Simulation summary

According to rigid-ion Morse (force field), ordered SrZr$_{0.5}$Ti$_{0.5}$O$_3$ [Amm2, #38] (remark: doubtful; without LO-TO splitting) has a top zone-centre optical mode of 942 cm-1.
At the DFT (PBE) level, AuAlO2 [R-3m] shows an elastic Debye temperature θ$_D$ of 412.6 K.
According to DFT (PBE), cerium oxytelluride [I4/mmm, #139] has a net magnetization of 0.40 μ_B/atom.
According to r2SCAN+rVV10, CsCl-type MgAg (12 GPa) has a DOS within ~0.2 eV of E$_F$ of 0.245 states/eV per atom, a ⟨v$_F$⟩ of 13.61 10⁵ m/s, a Drude plasma energy ħω_p averaged over directions of 9.041 eV and a directionally averaged resistivity–mean free path product of 8.608 10⁻¹⁶ Ω m².
At the PET-OMAD-S (machine-learned potential) level, GeSi$_2$ [Imm2, #44] (2 GPa) (remark: without LO-TO splitting) shows a top zone-centre optical mode of 490 cm-1.
At the WC level, PbSi5Ge6 [P3m1] (remark: doubtful) shows a DOS within ~0.4 eV of E$_F$ of 0.128 states/eV per atom.
According to DFT (r2SCAN), ordered Zr$_{0.2}$Ti$_{0.4}$Hf$_{0.4}$N [R3m, #160] has a cell volume per atom of 10.9 A^3/atom.
Experiment gives S (R-3) a = 10.9, c = 4.27 Å (rhombohedral) and a density of 2.14 g/cm³ (epsilon rhombohedral (S6 rings)). At the r2SCAN+D3(BJ) level, elemental sulfur [R-3, #148] shows a unit cell dimension a of 10.72 angstrom, a lattice parameter c of 4.180 angstrom, a volumetric mass density of 2.304 g/cm³, an average nearest-neighbor distance of 2.060 angstrom and a d$_{min}$(S–any atom) of 2.060 angstrom.
At the DFT (PBE) level, nickel trialuminide [R-3m, #166] (remark: doubtful) shows a DOS within ~0.2 eV of E$_F$ of 0.288 states/eV per atom.
At the PET-MAD-S 1.6 (machine-learned potential) level, 14H-carborundum (+0.8% axial strain in the [11-20] direction) shows an energy difference ΔE with respect to the unstrained lattice of 0.842 meV/atom and a uniaxial normal stress (compression negative) of 3.300 GPa.
According to rev-vdW-DF2, cobalt monogermanide [R-3m, #166] ((11-20) biaxial strain, ε = +0.5%) has a net magnetization of 0.11 μ_B/atom.
According to rev-vdW-DF2, MnBN2 [P-3m1] (at 8 GPa) (remark: doubtful) has a spin polarisation near the Fermi level of -34.18 % and a maximum site-projected spin moment of 0.321 μ_B.
According to DFT (LDA), a 2D form of WSeTe (+1.5% uniaxial strain along the shortest lattice vector) has an energy difference ΔE with respect to the unstrained lattice of 2.427 meV/atom and a uniaxial stress as force per unit width (positive for tension) of 1.619 N/m.
In experiments on GaInO3 (P63/mmc) at ambient pressure, the volume is 11.42 Å³/atom (diffraction). According to PET-OMAD-S (machine-learned potential), GaInO3 [C2/m] (at 6 GPa) has a cell volume per atom of 11.1 A^3/atom.
At the PET-OMat-S (machine-learned potential) level, YGa$_2$AlN$_4$ [P-42m, #111] (remark: without LO-TO splitting) shows a top zone-centre optical mode of 677 cm-1.
At the SevenNet-l3i5+D3(BJ) (machine-learned potential) level, ordered Cd$_{0.75}$Mg$_{0.25}$Se$_{0.5}$Te$_{0.5}$ [P3m1, #156] shows a Hill-averaged shear modulus G$_H$ of 11.07 GPa, an aggregate Young's modulus Y (VRH) of 30.56 GPa, an elastic stiffness constant C$_{11}$ of 57.71 GPa, an elastic stiffness constant C$_{12}$ of 38.64 GPa, an elastic stiffness constant C$_{13}$ of 30.76 GPa and an elastic stiffness constant C$_{33}$ of 67.38 GPa.
At the DFT (PBE) level, LiPd$_2$FeO$_4$ [C2/m, #12] shows a ΔH$_f$ of -1.01 eV per atom.
At the DFT (LDA) level, NbPt$_2$Te$_6$ [C2/m, #12] (remark: doubtful: it includes the strain energy of another functional's geometry) shows a ΔH$_f$ of -0.24 eV per atom.
According to DFT (LDA), Co$_3$SeSi$_2$S [R3m, #160] has a net magnetization of 0.00 μ_B/atom.
At the PBE+U level, Ba$_2$InCrO$_5$ [Ima2, #46] shows a unit cell dimension a of 16.31 angstrom, a lattice parameter b of 6.132 angstrom and a lattice parameter c of 6.005 angstrom.
At the HSE06@PBE level, ordered CdSe$_{0.5}$Te$_{0.5}$ [C222, #21] (P-4m2 ordered phase) shows a calculated band-gap energy of 1.14 eV.
At the mBJ+SOC level, YSeH [P-6m2, #187] ((0001) biaxial strain, ε = +0.5%) shows a harmonic mean of the directional hole effective masses of 0.301 m_0.
According to DFT (PBEsol), CsGaRe2O6 [P4/mmm] (-3% biaxial strain in the (001) plane, other dimensions held) (remark: doubtful) has a maximum site-projected spin moment of 0.224 μ_B and an energy difference ΔE with respect to the unstrained lattice of 35.17 meV/atom.
At the DFT (PBEsol) level, a sheet of TaS2 (remark: without LO-TO splitting) shows a top zone-centre optical mode of 393 cm-1.